DFT results

In the lab, NiSi (Pmmn) shows a = 3.021 Å (synchrotron powder XRD, on the paper's own axes). In the lab, unstrained NiSi (orthorhombic, Pnma) shows a density of 5.92 g/cm³ (theoretical density).
Task: estimate the PBE result for orthorhombic NiSi (space group Pmmn, orthorhombic) (uniaxial strain ε = +1.2% along [010]).
Answer: lattice parameter along the a axis 2.998 Å, unit cell dimension b 3.311 Å, unit cell dimension c 4.716 Å, density 6.155 g/cm³, average nearest-neighbor distance 2.355 Å and d_min(Si–first shell) 2.355 Å

Task: estimate the PBE result for tetragonal KInHf2O6 (space group I-42m, tetragonal) (at p = 4 GPa).
Answer: lattice parameter along the a axis 5.602 Å, unit cell dimension c 8.199 Å, density 7.833 g/cm³, average nearest-neighbor distance 2.154 Å and Hf-site bond length averaged over the 6 nearest neighbours 2.080 Å